Computed values

Re₂SSe₃ (P3m1), with the lattice vectors of W₂SSe₃
functional: PBE+rVV10L
density of states within about 0.2 eV of the Fermi level: 0.837 states/eV per atom

gamma-TiH (P4₂/mmc), +1.2% (001) biaxial strain
functional: r²SCAN
density of states within about 0.2 eV of the Fermi level: 0.494 states/eV per atom
mean Fermi velocity: 2.785 10⁵ m/s
energy relative to the unstrained cell: 1.526 meV/atom
mean in-plane stress, positive in tension: 2.228 GPa

Au₂In (P6₃/mmc)
functional: vdW-DF-C09
density of states within about 0.2 eV of the Fermi level: 0.255 states/eV per atom

KScPb₂O₆ (Amm2)
functional: GGA-PBEsol
remark: doubtful
density of states within about 0.2 eV of the Fermi level: 0.098 states/eV per atom

CoFe (Pm-3m)
functional: GGA-PBE
density of states within about 0.2 eV of the Fermi level: 0.597 states/eV per atom
mean Fermi velocity: 4.475 10⁵ m/s
spin polarisation near the Fermi level: -49.57 %
largest spin moment on one atom: 2.925 μB
measured: ordered moment 2.9 μB (for Fe, ordered alloy, neutron diffraction and magnetometer)

WMo₃ (P2/m)
functional: SCAN
density of states within about 0.2 eV of the Fermi level: 0.509 states/eV per atom
mean Fermi velocity: 7.797 10⁵ m/s

WMoSe₆ (Amm2)
functional: GGA-PBE
density of states within about 0.2 eV of the Fermi level: 0.472 states/eV per atom

Ag
functional: rSCAN
remark: doubtful
density of states within about 0.2 eV of the Fermi level: 0.257 states/eV per atom

HfZrTiN₃ (Imm2)
functional: rev-vdW-DF2
density of states within about 0.2 eV of the Fermi level: 0.388 states/eV per atom

CrFeHgZn (P4mm), pressure: 4 GPa
functional: RPBE
remark: not the ground state; doubtful: it relaxed to a cell whose proportions differ from the given one's by over 8%
density of states within about 0.2 eV of the Fermi level: 0.626 states/eV per atom
mean Fermi velocity: 2.996 10⁵ m/s
spin polarisation near the Fermi level: -37.98 %
largest spin moment on one atom: 3.398 μB

CdSnSeTe (R3m)
functional: LDA
density of states within about 0.2 eV of the Fermi level: 0.173 states/eV per atom
mean Fermi velocity: 4.979 10⁵ m/s

IrAgCuIn (Pmmm)
functional: vdW-DF-cx
density of states within about 0.2 eV of the Fermi level: 0.275 states/eV per atom
mean Fermi velocity: 6.789 10⁵ m/s

V₄CN₃ (Pm-3m), -3.6% [001] uniaxial strain
functional: GGA-PBE
density of states within about 0.2 eV of the Fermi level: 0.733 states/eV per atom

hexagonal Fe₃Sn, +1% (0001) biaxial strain
functional: LDA
density of states within about 0.2 eV of the Fermi level: 0.748 states/eV per atom
spin polarisation near the Fermi level: -4.69 %
largest spin moment on one atom: 2.228 μB
measured: unstrained Fe3Sn (P63/mmc): ordered moment 2.2 μB (for Fe, saturation magnetisation)

Nb₂Ti₃N₅ (I4/mmm)
functional: GGA-PBEsol
density of states within about 0.2 eV of the Fermi level: 0.433 states/eV per atom

AlVC₂ (P3m1)
functional: GGA-PBE
density of states within about 0.2 eV of the Fermi level: 0.268 states/eV per atom

hexagonal NbSi₂, +1.5% [1-100] uniaxial strain
functional: GGA-PBEsol
density of states within about 0.2 eV of the Fermi level: 0.383 states/eV per atom
energy relative to the unstrained cell: 3.395 meV/atom
uniaxial stress, positive in tension: 5.029 GPa

NbW3Mo2 (Amm2), +1.5% uniaxial strain along [010]
functional: WC
density of states within about 0.2 eV of the Fermi level: 0.451 states/eV per atom

SrPdO₂ (P4/mmm)
functional: GGA-PBEsol
remark: doubtful
density of states within about 0.2 eV of the Fermi level: 0.516 states/eV per atom

BaMn₂As₂ (I4/mmm), +1% equibiaxial strain in (001), other strain components zero
functional: LDA
remark: doubtful
density of states within about 0.2 eV of the Fermi level: 0.318 states/eV per atom

CoAl (R-3m)
functional: GGA-PBEsol
density of states within about 0.2 eV of the Fermi level: 0.790 states/eV per atom
mean Fermi velocity: 2.702 10⁵ m/s
spin polarisation near the Fermi level: -44.70 %
largest spin moment on one atom: 1.521 μB

PdNiGe2 (P21/m), -2.25% uniaxial strain along [010], other dimensions held
functional: GGA-PBEsol
density of states within about 0.2 eV of the Fermi level: 0.346 states/eV per atom
uniaxial stress, positive in tension: -4.458 GPa

MgIrAs₂ (R3m)
functional: LDA
density of states within about 0.2 eV of the Fermi level: 0.541 states/eV per atom
mean Fermi velocity: 4.746 10⁵ m/s

BaNi₂P₂ (I4/mmm), -2% (001) biaxial strain
functional: r²SCAN
density of states within about 0.2 eV of the Fermi level: 0.711 states/eV per atom